First-principles data

When CaOsO4 in I41/a is calculated with PBEsol, the volume is 13 Å^3/atom. We ran AM05 on trigonal BaCa2SrNb2O9 in P-3m1 and found that its me* is 0.91 mₑ. We ran PBEsol on monoclinic ordered In0.5Al0.25Ga0.25P0.75As0.25 in Cm (+0.5% biaxial strain parallel to (010)) (remark: doubtful) and found that its static dielectric constant ε0 is 14. When tetragonal TiCd2 intermetallic in P4/nmm (at the lattice parameters of TiAg2) is calculated with OFR2, the electronic DOS in a window of about ±0.2 eV centered on the Fermi energy is 0.640 states/eV per atom. We ran LDA on orthorhombic YCoAl2 intermetallic in Cmcm and found that its electronic DOS in a window of about ±0.2 eV centered on the Fermi energy is 0.782 states/eV per atom. When SrHgSi in P63/mmc (+2.4% uniaxial strain along [0001], other dimensions held) is calculated with LDA (remark: without LO-TO splitting), the highest phonon wavenumber at q = 0 (without LO–TO splitting) is 296 1/cm. When monoclinic strontium tungstate in P2/c is calculated with vdW-DF-cx, the calculated bandgap is 3.2 eV. Experiment gives unstrained Sb (R-3m) a highest zone-centre phonon of 155.8 cm⁻¹ (single crystal, 7 K, femtosecond pump-probe reflectivity). When rhombohedral antimony in R-3m (+3% biaxial strain parallel to (10-10)) is calculated with PBEsol (remark: without LO-TO splitting), the highest phonon wavenumber at q = 0 (without LO–TO splitting) is 144 1/cm. When rhombohedral GeCl3 in R-3 is calculated with rVV10 (remark: without LO-TO splitting), the highest phonon wavenumber at q = 0 (without LO–TO splitting) is 397 1/cm. When FeCo3Sn8 in P422 is calculated with r2SCAN (remark: doubtful: a missing or small moment may come from starting with too little spin, or none), the mass density is 9.075 g/cm3, the average nearest-neighbor distance is 2.707 Å, the a-axis lattice constant is 6.302 Å, the c is 5.448 Å, the average distance from Fe to its 10 nearest neighbors is 2.707 Å and the average distance from Co to its 10 nearest neighbors is 2.718 Å. We ran optB86b-vdW on tetragonal Mg2Y3Sc intermetallic in P4/mmm (remark: doubtful: it includes the strain energy of another functional's geometry) and found that its formation energy from the elements is 0.0 eV/atom. We ran HSE06 on tetragonal Ge5Si in I-4m2 (+1.6% biaxial strain parallel to (001)) and found that its volume is 23 Å^3/atom.